TaWMo₂Se₈ (No. 25), under biaxial strain of +3% in the (010) plane, other dimensions fixed / GFN1-xTB (tight binding) / computed energy band gap 0.00 eV
SnGeSi₂O₈ (No. 71) / PBEsol / enthalpy of formation -2.20 eV per atom
InGaAs₂N₄ (No. 156) / PBE / enthalpy of formation 0.46 eV per atom
Sr₂NbRuO₆ (No. 87) / r2SCAN+rVV10 / net magnetic moment μ 0.10 μB per atom
NbVN₂ (No. 59) / vdW-DF-cx / DOS within ~0.4 eV of EF 0.290 states/eV per atom
TiW (Cmmm), +3% uniaxial strain along [010] / PBE / mean atomic volume 16.3 Å^3/atom
Lu2Si2O7 (Fd-3m), +1% uniaxial strain along [110] / HSE06@PBE / computed smallest direct gap 7.329 eV; vs experiment: unstrained Lu2Si2O7 (C2/m): optical gap 7.15 eV (10 K, exciton peak in synchrotron VUV luminescence excitation)
NbWSe₂Te₂ (No. 156), -3% (0001) biaxial strain / PBE+D3(BJ) / lattice parameter a 3.347 Å / lattice parameter c 13.28 Å / crystal density 8.893 g/cm³ / average nearest-neighbour interatomic distance 2.613 Å / d_min(Nb–first shell) 2.561 Å / maximum distance from Nb to its first-shell neighbors 2.770 Å
rhombohedral potassium niobate (No. 160), -1% axial strain in the [0001] direction / PBE / lowest zone-centre optic mode frequency (negative when imaginary) 172.8 cm^-1 / relative permittivity εr (electronic contribution, averaged over directions) 5.191; vs experiment: unstrained KNbO3 (Amm2): electronic permittivity 4.69
WSeTe, two-dimensional structure / HSEsol (remark: doubtful) / ionization energy 5.02 eV
B₃As₂Sb (No. 44), lattice fixed to that of B₃P₂Sb / PET-MAD-S 1.6 (machine-learned potential) / Voigt–Reuss–Hill shear modulus 122.6 GPa / E_VRH 304.1 GPa / isotropic Poisson ratio (VRH) 0.241 / longitudinal sound velocity vl (polycrystalline) 7.587 km s⁻¹ / transverse wave speed cT in a polycrystalline solid 4.434 km s⁻¹ / ΘD (elastic) 614.9 K
NbPtSSe₃ (No. 156) / PBE+D3(BJ) / DOS within ~0.2 eV of EF 0.483 states/eV per atom
LiCH3O3 (Pna21), -1.5% biaxial strain in the (001) plane / PBE+D3(BJ) (remark: doubtful) / orientationally averaged effective hole mass (harmonic average) 4.957 m0
magnesium oxide, -1.5% (111) biaxial strain / PBEsol / lowest zone-centre optic mode frequency (negative when imaginary) 415.1 cm^-1 / relative permittivity εr (electronic contribution, averaged over directions) 3.135 / static refractive index n(0) averaged over directions 1.771 / Δn (ne − no) 0.009; vs experiment: unstrained MgO (Fm-3m): refractive index 1.735 (at 589 nm); unstrained MgO (NaCl type, Fm-3m): electronic permittivity 2.95 (infrared reflectivity oscillator fit)
MgZn₃S₄ (No. 156), under biaxial strain of +1.5% in the (0001) plane, other dimensions fixed / PBEsol / E(ε) − E(0) 4.616 meV per atom / average of the two in-plane principal stresses (tension taken as positive) 2.385 GPa
Bi₃SbTe₆, two-dimensional structure, in-plane εxx = εyy = +2.4% / PBE / conduction band minimum below the vacuum level 4.65 eV
MgCoO₂ (No. 40) / PBE / crystal density 3.802 g/cm³ / average nearest-neighbour interatomic distance 1.955 Å / lattice parameter a 6.498 Å / lattice parameter b 7.870 Å / lattice parameter c 7.874 Å / average Co-site bond length (4 nearest neighbors) 1.992 Å
CSi₉ (No. 8), -3.6% axial strain in the [001] direction / GFN1-xTB (tight binding) / computed smallest direct gap 0.324 eV
zinc-blende CdS (F-43m), -1.5% uniaxial strain along [001] / PBEsol / lowest zone-centre optic mode frequency (negative when imaginary) 232.4 cm^-1
Li₂TaNbO₆ (No. 148), -1% (0001) biaxial strain / PBE / strain perpendicular to the (0001) plane 0.716 %
bismuth chloride (No. 221), +1% (001) biaxial strain / PBEsol / mean atomic volume 39.5 Å^3/atom; vs experiment: unstrained BiCl3 (Pna21): volume 27.58 Å³/atom (diffraction)
GaAlSb₂ (No. 156) / PET-OMat-S (machine-learned potential) / mean atomic volume 30.1 Å^3/atom
Sr3CrN3 (P63/m), +3% uniaxial strain along [1-100], other dimensions held / PBE / DOS within ~0.4 eV of EF 0.261 states/eV per atom / E(ε) − E(0) 3.216 meV per atom / tension-positive uniaxial stress 1.710 GPa
sodium hexachlorotitanate (No. 225) / PET-MAD-S 1.6 (machine-learned potential) / lowest zone-centre optic mode frequency (negative when imaginary) -82.08 cm^-1